Simulation summary

## Li$_2$AcBS$_4$(100) slab in I-42m, 6.3 Å thick layer
DFT (PBEsol) results
calculated E$_g$ (direct): 1.983 eV

## BaMgAsH in P3m1
GLLB-SC results
calculated E$_g$ (direct): 3.854 eV

## InSbSe$_3$ in Cmc2$_1$, freestanding sheet, 1 ML
HSE06+D3 results
calculated E$_g$ (direct): 1.598 eV
measured: bulk InSbSe3 (Pnma): band gap = 0.92 eV (optical measurement)

## MgHf2O5 in Cmcm, (001) surface, 10.4 Å film
HSE06@PBE results
calculated E$_g$ (direct): 5.376 eV

## CsPdBr$_3$(010) slab in C2/m, 5.4 Å thick layer
mBEEF results
calculated E$_g$ (direct): 2.138 eV

## Ga$_5$PAs$_3$Sb(010) slab in Imm2, 8.1 Å thick layer
HSE03 results
calculated E$_g$ (direct): 1.272 eV

## In$_2$GaPSb$_2$(11-20) slab in P3m1, 4.4 Å thick layer
DFT (r2SCAN) results
calculated E$_g$ (direct): 1.781 eV

## CsI4 in P21/c, (001) surface, 10.2 Å film
hybrid DFT (HSE06) results
calculated E$_g$ (direct): 2.806 eV

## Rb$_2$KCoH$_6$ in Fm-3m
hybrid DFT (HSE06) results
calculated E$_g$ (direct): 4.385 eV

## SbSe2 in C2/m, sheet, 2 layers
TASK results
calculated E$_g$ (direct): 2.097 eV

## In$_3$Al$_2$P$_3$Sb$_2$(11-20) slab in R3m, 6.3 Å thick layer
hybrid DFT (HSE06) results
calculated E$_g$ (direct): 0.937 eV

## MgBrAt in C2/m
LDA (VWN) results
calculated E$_g$ (direct): 2.413 eV